Simulation summary

Formula, Space group, Case, Method, Remark, top zone-centre optical mode [1/cm], experimental value
Cd2HgZnSe3S, Pmm2, (001) in-plane biaxial strain of -2.4%, PET-MAD-S 1.6 (machine-learned potential), without LO-TO splitting, 274, -
HfSi3C4, R3m, -, GGA-PBEsol, without LO-TO splitting, 870, -
ordered Hg0.5Zn0.5Te, P-4m2, -, HSE, without LO-TO splitting, 179, -
SnGe7Si4, P1, +0.8% biaxial strain in the (001) plane, r²SCAN, without LO-TO splitting, 460, -
Ga2BSb3, P3m1, -, PET-OMAD-S (machine-learned potential), without LO-TO splitting, 540, -
ordered PbS0.5Se0.5, I41/amd, -, r²SCAN, without LO-TO splitting, 175, -
Ti2NbSi2, P4/mbm, under uniaxial strain of +3% in the [110] direction, HSE, without LO-TO splitting, 478, -
Li2NaInCl6, R3, -, GGA-PBEsol, without LO-TO splitting, 287, -
Sr2PdZn, R3m, -, GGA-PBEsol, without LO-TO splitting, 193, -
MgSm2Y, P4mm, -, GGA-PBEsol, without LO-TO splitting, 206, -
atokite (Pd3Sn), -, (001) in-plane biaxial strain of +2.4%, r²SCAN, without LO-TO splitting, 195, -
zircon-type LaVO4, -, at 4.5 gigapascals, GGA-PBEsol, without LO-TO splitting, 896, "LaVO4 (P21/c) at ambient pressure: highest zone-centre phonon 882 cm⁻¹ (single crystal, polarized Raman)"
SrCaHf2N4, P4mm, (001) in-plane biaxial strain of -0.8%, GGA-PBEsol, without LO-TO splitting, 737, -
Pb6S5, C2/m, "(001) in-plane biaxial strain of +2%, no out-of-plane cell relaxation", r²SCAN, without LO-TO splitting, 216, -
InAl3P2As2, P3m1, -, PET-MAD-S 1.6 (machine-learned potential), without LO-TO splitting, 437, -
Al4N3As, Pmm2, -, HSEsol, without LO-TO splitting, 701, -